Calculated properties

| formula | space group | system | functional | volume [Å³ per atom] | experiment |
|---|---|---|---|---|---|
| wurtzite ZnO | P63mc | - | PET-OMAD-S+D3(BJ) (machine-learned potential) | 12 | volume 11.80 Å³/atom (diffraction) |
| tetragonal AgAl3 | I4/mmm, tetragonal | - | EAM (force field) | 17 | - |
| 4H-metallic silver | - | P63/mmc starting geometry | optB86b-vdW | 17 | volume 18.04 Å³/atom (diffraction) |
| tetragonal OsS2 (osmium(IV) sulfide) | P42/mnm, tetragonal | - | SevenNet-l3i5 (machine-learned potential) | 17 | OsS2 (Pa-3): volume 14.79 Å³/atom (diffraction) |
| trigonal ordered Sn0.25Si0.75 | P3m1, trigonal | -0.8% (0001) biaxial strain | GFN1-xTB (tight binding) | 24 | - |
| hexagonal zinc telluride | P63mc, hexagonal | - | DFT (LDA) | 27 | volume 27.59 Å³/atom (diffraction) |
| zinc-blende boron monophosphide | F-43m, cubic | +1.5% [111] uniaxial strain | DFT-r2SCAN | 12 | unstrained BP (F-43m): volume 11.77 Å³/atom (diffraction) |
| wurtzite cadmium(II) selenide | - | -3% (0001) biaxial strain | DFT-PBEsol | 27 | unstrained CdSe (P63mc): volume 28.05 Å³/atom (diffraction) |
| tetragonal ordered Hf0.25Ti0.75H2 | I4/mmm, tetragonal | - | DFT (LDA) | 7 | - |
| ZnSe (zinc monoselenide) | - | -2% [001] uniaxial strain | DFT-PBEsol | 22 | unstrained ZnSe (F-43m): volume 22.76 Å³/atom (diffraction) |
| rutile ruthenia | - | - | MACE-MPA-0 (machine-learned potential) | 11 | volume 10.45 Å³/atom (diffraction) |
| AuCu2In | P-3m1 | - | PET-OMAD-S (machine-learned potential) | 16 | - |
| WGeSi | P4/nmm | - | DFT-PBEsol | 14 | - |
| tetragonal AlB2N2P | I-4m2, tetragonal | +2.4% (001) biaxial strain | PET-MAD-S 1.6 (machine-learned potential) | 10 | - |
| rock-salt calcium monosulfide | - | - | DFT (LDA) | 22 | volume 23.03 Å³/atom (diffraction) |
| β-LiAg | Pm-3m, cubic | - | LAK | 17 | volume 15.90 Å³/atom (diffraction) |